First-principles data

r²SCAN+rVV10 gives InSeI (space group P63mc) a calculated bandgap energy of 0.57 eV.
hybrid DFT (HSE06) gives TlAgCdTe2 (space group I-4m2) a calculated bandgap energy of 1.02 eV.
hybrid DFT (HSE06) gives AgAuIn2Te4 (space group Pbam) a calculated bandgap energy of 1.03 eV.
DFT (PBE) gives Ca2Rh5B4 (space group Fmmm) a calculated bandgap energy of 0.00 eV.
hybrid DFT (HSE06) gives BaGe2P2 (space group P42mc) a calculated bandgap energy of 1.25 eV.
HSEsol predicts that CsLuSe2 (space group P63/mmc) has a calculated bandgap energy of 2.56 eV.
r²SCAN+U gives RbCoO2 (space group Ama2) a calculated bandgap energy of 1.67 eV.
DFT (r2SCAN) predicts that SmCu2In (space group Fm-3m) (remark: 4f levels left out) has a calculated bandgap energy of 0.00 eV.
DFT (r2SCAN) gives Gd2CuP2 (space group P6_3/mmc) a calculated bandgap energy of 0.00 eV.
DFT (r2SCAN) gives LiTiAu2Sn2 (space group I-42d) a calculated bandgap energy of 0.00 eV.
DFT (r2SCAN) predicts that Ba4Ca2Bi3 (space group I4/mmm) has a calculated bandgap energy of 0.00 eV.
DFT (PBE) gives Ti6RhIr (space group Pm-3) a calculated bandgap energy of 0.00 eV.
r²SCAN+D3 predicts that AgTe3I (space group Pmna) has a calculated bandgap energy of 1.15 eV.
hybrid DFT (HSE06) predicts that ordered In0.5Al0.5Sb (space group I-42d) has a calculated bandgap energy of 1.33 eV.
DFT (r2SCAN) gives BaAlSiH (space group P-3m1) a calculated bandgap energy of 0.23 eV.
DFT (r2SCAN) predicts that RbSrRuO4 (space group P4/nmm) has a calculated bandgap energy of 0.57 eV.
DFT (r2SCAN) predicts that LiMgAlH6 (space group P4_2nm) has a calculated bandgap energy of 4.28 eV.
DD-r²SCANH gives LiScS2 (space group R-3m) a calculated bandgap energy of 2.91 eV.
DD-r²SCANH with spin-orbit coupling gives OsSi4As3P (space group P1) a calculated bandgap energy of 1.74 eV.
r²SCAN+rVV10 predicts that CoMoCl5 (space group P4/n) has a calculated bandgap energy of 1.39 eV.
As measured, LiBO2 (P21/c) has an optical gap of 7.56 eV (vacuum-UV transmission cutoff). GW (G0W0@r²SCAN) gives lithium metaborate (LiBO2) (space group P2_1) (start: r²SCAN) a calculated bandgap energy of 8.92 eV.
In experiments on CuAlS2 (chalcopyrite), the band gap is 3.5 eV (approximate). DD-r²SCANH with spin-orbit coupling gives CuAlS2 (space group P-4m2) a calculated bandgap energy of 3.20 eV.
hybrid DFT (HSE06) gives RbLa2I5 (space group I4/mcm) a calculated bandgap energy of 0.78 eV.
DFT (PBE) gives ErCrO4 (space group I4_1/amd) (remark: 4f levels left out) a calculated bandgap energy of 0.00 eV.